DFT results

When AgCuCl4 (space group P2/c) is calculated with r2SCAN+D4, the volume is 22.9 Å³/atom.
We ran r2SCAN on Re4Os5Pd (space group Cm, No. 8) (no spin) and found that its volume is 14.3 Å³/atom.
When Mn5O2(BO3)2 (space group C2, No. 5) is calculated with r2SCAN+U, the volume is 11.7 Å³/atom.
We ran r2SCAN on Cs3PO3Se (space group P21/m, No. 11) and found that its volume is 26.0 Å³/atom.
When Rb2K2PtSe5 (space group Pmma, No. 51) is calculated with r2SCAN+rVV10, the volume is 28.8 Å³/atom.
In experiments on BaAl(BO3)F2 (P63/m), the volume is 12.12 Å³/atom (diffraction). We ran r2SCAN on BaAl(BO3)F2 (space group P-62c) and found that its volume is 12.1 Å³/atom.
When spinel CdAl2O4 is calculated with r2SCAN+rVV10, the volume is 10.4 Å³/atom.
We ran r2SCAN on Pb2ZnF6 (space group R-3, No. 148) and found that its volume is 16.7 Å³/atom.
We ran PBE on Mg2Ir5B2P (space group P4/mbm) and found that its volume is 12.9 Å³/atom.
We ran r2SCAN+U on Cs2Mn2O(AsO4)2 (space group R-3m) and found that its volume is 17.1 Å³/atom.
When ZrSBr (space group Pmmn, No. 59) is calculated with r2SCAN, the volume is 25.6 Å³/atom.
When Na2ZnS2 (space group Ibam, No. 72) is calculated with HSEsol, the volume is 20.6 Å³/atom.
When ThCo4Sb (space group F-43m) is calculated with r2SCAN, the volume is 16.0 Å³/atom.
When BiMnF8 (space group Cmmm, No. 65) is calculated with r2SCAN+U, the volume is 13.3 Å³/atom.
We ran r2SCAN on KGa2 (space group Imma, No. 74) and found that its volume is 24.3 Å³/atom.
We ran r2SCAN on LaPd6Bi (space group Fm-3m, No. 225) and found that its volume is 17.8 Å³/atom.
When In2ZrF6 (space group P-3m1, No. 164) is calculated with r2SCAN, the volume is 21.2 Å³/atom.
We ran r2SCAN on LiOsB (space group Fddd, No. 70) and found that its volume is 12.2 Å³/atom.
When TlPb2ScS4 (space group R-3m, No. 166) is calculated with r2SCAN+rVV10, the volume is 25.0 Å³/atom.
When CuB6S3 (space group C2/m) is calculated with PBE, the volume is 11.6 Å³/atom.
We ran HSE06 on CsAuClF (space group C2/m) and found that its volume is 39.1 Å³/atom.
We ran r2SCAN on ThOs2B2 (space group Fddd, No. 70) (no spin) and found that its volume is 15.2 Å³/atom.
When CaSn2P2 (space group P63/mmc, No. 194) is calculated with r2SCAN, the volume is 29.9 Å³/atom.
We ran r2SCAN+U on Na2BaMn(PO4)2 (space group P-3m1, No. 164) and found that its volume is 12.8 Å³/atom.
As measured, LaGa2 (P6/mmm) has a volume of 23.71 Å³/atom (diffraction). We ran PBE on LaGa2 (space group P6/mmm) and found that its volume is 24.2 Å³/atom.
We ran r2SCAN+rVV10 on BaYAgS3 (space group C2/m) and found that its volume is 24.4 Å³/atom.
We ran r2SCAN on K4IrO3Te (space group P42/mmc) and found that its volume is 32.3 Å³/atom.
We ran r2SCAN+U on ZnVSiO4 (space group Cmcm, No. 63) and found that its volume is 10.7 Å³/atom.
Experiment gives NaV2O5 (Pmmn) a volume of 12.12 Å³/atom (diffraction). When α′-NaV2O5 is calculated with r2SCAN, the volume is 12.2 Å³/atom.
We ran PBE on PbS2O7 (space group C2/c, No. 15) and found that its volume is 19.1 Å³/atom.
When ScMnPd2 (space group Fm-3m, No. 225) is calculated with r2SCAN, the volume is 16.4 Å³/atom.
When Li2YBiI6 (space group P21/m, No. 11) is calculated with r2SCAN+D4, the volume is 36.5 Å³/atom.